Computed values

BLYP run on tetragonal Be4B [P4/nmm] finished: elastic stiffness c33 = 305 GPa, elastic stiffness c44 = 162 GPa, elastic stiffness c66 = 107 GPa
BLYP run on skutterudite RhAs3 finished: mean atomic volume = 20.9 Å³ per atom [experiment: volume 18.86 Å³/atom (diffraction)]
rev-vdW-DF2 run on orthorhombic Be4Si2O7(OH)2 [Cmc21] finished: a-axis lattice constant = 8.731 angstrom, cell length b = 15.207 angstrom, cell length c = 4.584 angstrom [experiment: a = 8.713, b = 15.268, c = 4.568 Å (diffraction, on the paper's own axes)]
optB88-vdW run on La2S3 [Pnma] finished: mean atomic volume = 25.1 Å³ per atom [experiment: volume 25.78 Å³/atom (diffraction)]
r2SCANh run on NdVO4 [I41/amd] finished: ΔEf = -3.28 eV atom⁻¹
BLYP run on Na2W2O7 [Cmce] finished: static dielectric constant κ = 9.7 [experiment: static permittivity 8.1 (ceramic, microwave frequency)]
MS2 run on HgF2 [Fm-3m] finished: ΔEf = -1.35 eV atom⁻¹ [experiment: formation enthalpy -418 kJ/mol (298 K)]
optB88-vdW run on rock-salt EuS [Fm-3m] (remark: without LO-TO splitting) finished: highest-frequency Γ mode without LO–TO splitting = 206 cm-1 [experiment: zone-centre TO phonon 186.5 cm⁻¹ (cubic, 2 K, IR measurement)]